Simulation summary

Q: What does DFT (PBE) give for Ga2AlN3 (P3m1)?
A: The calculated band gap is 2.3 eV.
In experiments on Ga2AlN3 (alloy, P63mc), the band gap is 4.09 eV (film, photoluminescence peak).

Q: What does DFT (PBEsol) give for NbTaMo2 (Fm-3m)?
A: The calculated band gap is 0.0 eV.

Task: estimate the LDA (VWN) result for cubic CdS (No. 216).
Answer: calculated band gap 0.9 eV
As measured, it has a band gap of 2.4 eV (sphalerite).

Task: estimate the DFT (PBEsol) result for delafossite ScCuO2 (No. 166) ((10-10)-plane biaxial strain: +3%).
Answer: calculated band gap 2.0 eV
When unstrained ScCuO2 (3-layer polytype, R-3m) is measured, the optical gap is 3.88 eV (powder, UV-vis absorption spectra).

Q: What does DFT (PBE) give for alpha-quartz SiO2 (No. 152) ((0001)-plane biaxial strain: -2.4%)?
A: The calculated band gap is 6.3 eV.
When unstrained SiO2 (P3121) is measured, the band gap is 8.6 eV (XPS valence edge plus core-level electron energy loss onset).

Q: What does PBE+rVV10L give for Nb2C (No. 164)?
A: The calculated band gap is 0.0 eV.
As measured, NbC0.5 (alloy, orthorhombic) has a band gap of 0 eV (a metal, no gap).

Q: What does PBE+D3 give for Sn3PbO8 (Immm) (remark: doubtful: the gap is so narrow that the bands may be crossed or inverted)?
A: The calculated band gap is 0.1 eV.

Task: estimate the DFT (PBE) result for ordered Cs0.75Rb0.25F (No. 221).
Answer: calculated band gap 5.1 eV

Task: estimate the GW (G₀W₀@PBE) result for SiC (No. 156) (+2% uniaxial deformation along [1-100]).
Answer: calculated band gap 1.3 eV
Measurements on unstrained SiC (4H, P63mc) find a band gap of 3.28 eV (300 K).

Q: What does GW (G₀W₀@PBE) give for cubic BAs ((001)-plane biaxial strain: -1.2%)?
A: The calculated band gap is 1.6 eV.
Experiment gives unstrained BAs (cubic (zinc blende), F-43m) a band gap of 1.82 eV (single crystal, 300 K, UV-visible absorption).

Q: What does DFT (PBEsol) give for ScNiBi (F-43m) (on the lattice of YNiBi)?
A: The calculated band gap is 0.2 eV.

Task: estimate the mBJ result for chalcopyrite CuGaSe2.
Answer: calculated band gap 1.0 eV
As measured, it has a band gap of 1.67 eV (chalcopyrite, direct).